Q: What does hybrid DFT (HSE06) give for hexagonal Ti4InSiN2 (P-6m2)?
A: The V/N is 13.1 Å³ per atom.

Task: estimate the DFT (r2SCAN) result for FrCs2I3Cl6 (C2/m).
Answer: V/N 36.7 Å³ per atom

Task: estimate the DFT (PBEsol) result for triclinic Mg2V2O7 (-2% biaxial strain in the (010) plane).
Answer: V/N 11.8 Å³ per atom
Measurements on unstrained Mg2V2O7 (P-1) find a volume of 12.13 Å³/atom (diffraction).

Task: estimate the DFT (r2SCAN) result for Mo3Rh5 (Amm2).
Answer: V/N 14.2 Å³ per atom